Computed values

* Ni<sub>3</sub>Fe, (111) thin film, about 8 Å thick, with Pd for the outermost Ni: r²SCAN maximum spin magnetic moment on a single atom 3.260 Bohr magnetons
* Ni4MnCu3 (I4/mmm): PBE maximum spin magnetic moment on a single atom 3.329 Bohr magnetons
* spinel Sc<sub>2</sub>MnSe<sub>4</sub>: PBE maximum spin magnetic moment on a single atom 4.235 Bohr magnetons [lab value: ordered moment 3.57 μB (for Mn, 1.25 K, neutron powder diffraction)]
* GeTiO4 (F-43m), neutral Ge vacancy, 24-atom cell: PBEsol (remark: doubtful) maximum spin magnetic moment on a single atom 0.713 Bohr magnetons